When LaMnCo (Imma, No. 74) is calculated with PET-OMat-S (machine-learned potential), the arithmetic mean of the Voigt and Reuss shear moduli is 20.28 GPa and the VRH Young's modulus is 54.84 GPa. We ran PET-MAD-S 1.6 (machine-learned potential) on TlHgCl3 (Pm-3m, No. 221) (remark: without LO-TO splitting) and found that its highest phonon wavenumber at q = 0 (without LO–TO splitting) is 244 cm^-1. We ran PBE+D3 on wurtzite CdSe (ε_[0001] = -3%, uniaxial) and found that its energy difference ΔE with respect to the unstrained lattice is 4.388 meV per atom and its uniaxial stress σ (positive in tension) is -1.503 GPa. We ran DFT (PBE) on Pb2Zr2N3Cl3 (Pmm2) and found that its formation energy from the elements is -0.64 eV atom⁻¹. When a two-dimensional structure of PtSe2 (+2% in-plane biaxial strain) is calculated with GFN1-xTB (tight binding), the energy difference ΔE with respect to the unstrained lattice is 6.937 meV per atom and the mean in-plane 2D stress (positive = tensile) is 1.345 N/m. When Co3Au3Sn2 (P-6m2) (-1.5% biaxial strain in the (0001) plane) is calculated with DFT (PBEsol), the strain perpendicular to the (0001) plane is 1.629 %. We ran DFT (PBE) on WC-type NbN (P-6m2, No. 187) and found that its cell volume per atom is 10.9 Å³ per atom. In the lab, it shows a volume of 10.44 Å³/atom (diffraction). When BiIn3O6 (R3) (+3% uniaxial strain along [11-20]) is calculated with PET-OMAD-S (machine-learned potential), the energy difference ΔE with respect to the unstrained lattice is 5.576 meV per atom and the uniaxial stress σ (positive in tension) is 4.520 GPa. When CdZnTe2 (R3m, No. 160) is calculated with HSE06@PBE, the calculated smallest valence-to-conduction band gap at the same k-point is 1.589 eV. When NbMoO5 (Amm2, No. 38) (ε_biax = -1% in the (010) plane) is calculated with DFT (PBEsol) (remark: doubtful), the net spin moment is 0.09 μ_B/atom. When RbKTiCl6 (F-43m) (+1% uniaxial strain along [001]) is calculated with PET-OMAD-S (machine-learned potential), the cell volume per atom is 26.4 Å³ per atom. We ran DFT (PBE) on Ge3SiO8 (Cmmm, No. 65) (ε_biax = +0.5% in the (100) plane) and found that its cell volume per atom is 9.4 Å³ per atom.